Simulation summary

PBEsol gives Ge4Ni2PdPt [Pm] a shortest distance from Pt to its first shell of neighbours of 2.490 Å and a longest distance from Pt to its first shell of neighbours of 2.934 Å. SevenNet-l3i5 (machine-learned potential) gives C4SiZr3 [P-43m] a formation energy of -0.07 eV/atom. LDA predicts that AsB2Sb [P-4m2] has an elastic Debye temperature of 552.1 K. r2SCAN gives TiW [Cmmm] (-1.5% uniaxial strain along [010]) a lowest optical phonon at the zone centre (negative if imaginary) of 149.8 cm⁻¹. HSE06@PBE gives a two-dimensional (2D) nanosheet of SeSn a calculated smallest direct gap of 1.381 eV. PBE+D3(BJ) predicts that S5Se3W4 [Pm] (Pm order with 18% unlike pairs) has an energy relative to the Pm order with 25% unlike pairs of 3.425 meV/atom. PBE predicts that AuCd2 [Fm-3m] has a calculated band gap of 0.00 eV. MACE-MPA-0 (machine-learned potential) gives YAl3O6 [C2/m] a bulk modulus of 138 GPa. LDA gives β-CaGe2 a calculated band gap of 0.00 eV. GW (G0W0@PBE) predicts that S2Se [C2] (+2% biaxial strain in the (010) plane) has a calculated smallest direct gap of 2.072 eV. PET-OMat-S (machine-learned potential) predicts that Co2MnPb2Ru [P-3m1] (-0.75% uniaxial strain along [1-100]) has an energy relative to the unstrained cell of 0.340 meV/atom and a uniaxial stress, positive in tension of -0.935 GPa. SevenNet-l3i5 (machine-learned potential) gives C2TaV [P4/mmm] a bulk modulus of 318 GPa. PBEsol predicts that HfSi8Ti3 [C222] (+2% biaxial strain in the (001) plane) has a density of states within about 0.4 eV of the Fermi level of 0.357 states/eV per atom. PBE gives O4TaY [C2/m] (-3% uniaxial strain along [100]) a volume of 15.4 Å³/atom. As measured, unstrained O4TaY (P2/c) has a volume of 12.21 Å³/atom (diffraction). HSE06@PBE gives GaN [P6_3/mmc] a calculated smallest direct gap of 2.826 eV. In experiments on GaN (P63mc), the band gap is 3.36 eV (bulk). PBE predicts that spinel Cr2HgS4 has a volume of 19.7 Å³/atom. PBEsol predicts that GaAl2Sb3 [I-4m2] (-1% uniaxial strain along [001]) has a lattice constant a of 4.370 Å, a lattice constant c of 18.22 Å, a density of 4.667 g/cm³, a mean distance to the nearest neighbour of 2.659 Å, a shortest distance from Al to its first shell of neighbours of 2.664 Å and a longest distance from Al to its first shell of neighbours of 2.666 Å. HSE06@PBE gives GeTe3Zn2 [P3m1] a calculated smallest direct gap of 1.735 eV. r2SCAN gives LuMn2Sb2 [P-3m1] (remark: doubtful: it includes the strain energy of another functional's geometry) a formation energy of -0.46 eV/atom. PBEsol predicts that CrN2W [P-3m1] (-1% uniaxial strain along [0001]) (remark: doubtful) has a mean transverse strain of 0.267 %. PBE0@PBE gives GeO4Sn [Pnc2] a calculated smallest direct gap of 3.963 eV. PBE gives C2HfTi [Pmmn] a longest distance from C to its first shell of neighbours of 2.315 Å. PBEsol gives GeO8SiSn2 [I-4] (+0.75% biaxial strain in the (100) plane) a lattice constant c of 10.78 Å, a density of 6.345 g/cm³, a mean distance to the nearest neighbour of 1.788 Å, a shortest distance from Sn to its first shell of neighbours of 2.065 Å, a longest distance from Sn to its first shell of neighbours of 2.280 Å and a strain normal to the (100) plane of -0.702 %. r2SCAN gives Mn3Pt [P-4m2] a density of states within about 0.4 eV of the Fermi level of 0.545 states/eV per atom and a largest spin moment on one atom of 3.775 μB. In the lab, Mn3Pt (phase not stated) shows an ordered moment of 3 μB (for Mn, triangular structure, neutron diffraction). r2SCAN predicts that SnGeSi4 [Cm] (+0.8% uniaxial strain along [100]) has a longest distance from Si to its first shell of neighbours of 2.612 Å and a mean transverse strain of -0.146 %. MACE-MPA-0 (machine-learned potential) predicts that Mg4Zn3O7 [R3m] has a volume of 9.9 Å³/atom. rigid-ion Morse (force field) predicts that Cu2O [Pn-3m] (-1.5% uniaxial strain along [111]) has an energy relative to the unstrained cell of 0.532 meV/atom and a uniaxial stress, positive in tension of -0.882 GPa. PBE predicts that O6Pb2TiZr [I4mm] (-2.4% biaxial strain in the (001) plane, other dimensions held) has a calculated smallest direct gap of 2.706 eV. PBE predicts that SnTeTi [P3m1] has a formation energy of -0.30 eV/atom. PET-MAD-S 1.6 (machine-learned potential) gives GeNiPtSi [Pmc2_1] (+1% uniaxial strain along [001]) a volume of 14.2 Å³/atom. LDA predicts that CO2 [P6_222] (at 9 GPa) (remark: doubtful) has an electron effective mass of 0.78 m_e. HSEsol predicts that O6Pb2SnTi [P4/mmm] has a calculated band gap of 3.04 eV.